First-principles data

| Compound | Symmetry | Case | Functional | Remark | Result | experiment |
|---|---|---|---|---|---|---|
| ordered Ba₀.₂₅Sr₀.₂₅Ca₀.₅TiO₃ | I4/mmm | - | PBE | - | mass density 4.705 g cm⁻³; ⟨d_NN⟩ 2.108 Å; lattice parameter a 5.562 Å; c-axis length 15.71 Å; mean Ba–neighbor distance (12 nearest neighbors) 2.825 Å; mean Sr–neighbor distance (12 nearest neighbors) 2.805 Å | - |
| ordered Sn₀.₂₅Ge₀.₂₅Si₀.₅O₂ | C2 | neutral missing O atom (v_O) (site 2 of 4), 24-atom supercell, referenced to the pure elements | r2SCAN | - | E_f 4.22 eV | - |
| MoReS₄ | Pmma | neutral Mo-on-Re antisite defect (Mo_Re), 24-atom simulation cell | LDA | - | electronic density of states near the Fermi level (within about 0.4 eV) 0.363 states/eV per atom | - |
| ordered AlSb₀.₂₅P₀.₂₅As₀.₅ | Pm | - | PBEsol | - | lattice parameter a 5.735 Å; length of lattice vector b 4.063 Å; c-axis length 8.141 Å | - |
| MgMn6Al2GaAs3 | P-6m2 | - | LDA | doubtful: it includes the strain energy of another functional's geometry | ΔE_mix vs. P-6m2 MgMn₆Ga₃As₃ and P-6m2 MgMn₆Al₃As₃ 0.890 meV atom⁻¹ | - |
| (11-20) Zn₃SSe₂ surface | P3m1 | 8.0 Å thick | HSE06@PBE | - | electron affinity χ 3.56 eV | - |
| (110) ordered Ge₀.₅Si₀.₅O₂ surface | C222₁ | 15.2 Å thick | PBE | - | ⟨d_NN⟩ 1.664 Å; slab thickness d between the centres of the outermost atoms 14.08 Å; min. internuclear distance 1.621 Å | - |
| GeSi₂O₆ | C2 | N-on-O substitution (N_O) (site 2 of 3), 4.17% N substitution | LDA | - | net μ_spin per cell 1 μ_B; maximum site-projected spin moment 0.825 μ_B | - |
| (10-10) 2H-SiC surface | P6₃mc | 13.4-Å-thick slab passivated with hydrogen | HSEsol | - | calculated band gap 3.51 eV | bulk SiC (2H, P63mc): band gap 3.2 eV |
| ordered Sn₁.₅Si₁.₅N₄ | Pm | Ge-on-Si substitution (Ge_Si) (site 2 of 3), 1/6 substitution | AM05 | - | calculated largest energy gap near the Fermi level 1.487 eV; calculated HOMO-LUMO energy gap ΔE_HL 1.487 eV | - |
| CuRh₃ | Pm-3m | - | PBEsol | - | Voigt–Reuss–Hill shear modulus 108.3 GPa; isotropic Young's modulus in the Voigt–Reuss–Hill (VRH) scheme 284.7 GPa; highest Gamma-point phonon wavenumber of the calculated cell 234.7 cm⁻¹; intraband plasma frequency ω_p (isotropic average) 6.258 eV; ρ_0λ averaged over transport directions 4.798 10⁻¹⁶ Ω m²; ΔE_mix vs. Fm-3m Rh and Fm-3m Cu 118.5 meV atom⁻¹ | - |
| (010) PdNiSi₂ surface | Pmc2₁ | 11.7 Å thick | PBE | - | work function Φ 4.26 eV | - |
| Ge4Si3C | Cm | (010) surface, 9.4 Å film | LDA | - | electron affinity χ 4.67 eV | - |
| LuAuGe | P63mc | - | PET-OMat-S (machine-learned potential) | - | V/N 20.3 Å³/atom | volume 19.68 Å³/atom (diffraction) |
| ordered Ge₀.₅Sn₀.₂₅Si₀.₂₅O₂ | P1 | neutral missing O atom (v_O) (site 7 of 8), 36-atom supercell, referenced to the pure elements | MACE-MPA-0 (machine-learned potential) | - | E_f 3.93 eV | - |
| fluorite-type CoSi2 | Fm-3m | Ni substituting for Co, 1 in 8 | r²SCAN+rVV10 | - | electronic density of states near the Fermi level (within about 0.4 eV) 0.280 states/eV per atom | - |
| ordered Sr₀.₅Ca₀.₅RuO₃ | I-42m | - | PBEsol | - | V/N 11.6 Å³/atom | - |
| CdGeI₄ | Pm | two-dimensional crystal, 1 layer thick | PBE+D3(BJ) | - | cleaving energy 0.22 J/m² | - |
| ordered Cs₀.₅Rb₀.₅MgCl₃ | P-6m2 | - | PBE+D3(BJ) | - | V/N 27.7 Å³/atom | - |
| (010) PdAuSn₈ surface | C222 | 17.6 Å thick | MACE-MPA-0 (machine-learned potential) | - | surface energy per unit area 0.35 J/m² | - |
| (11-20) TiMoC surface | P3m1 | 4.5 Å thick | PBEsol | - | surface energy per unit area 3.24 J/m² | - |
| Sr2MgWO6 | I4/m | (100) surface, 8.3 Å film | r2SCAN | - | ⟨d_NN⟩ 1.987 Å; slab thickness d between the centres of the outermost atoms 7.788 Å; min. internuclear distance 1.806 Å | - |
| C15 ZrMo₂ | - | Ni-on-Mo substitution (Ni_Mo), 1/16 substitution | PBEsol | - | ΔE_sub 0.29 eV | - |
| Mg2PCl | P3m1 | (11-20) surface, 11.9 Å film | HSE06@PBE | - | calculated lowest direct band-gap energy E_dir 2.320 eV | - |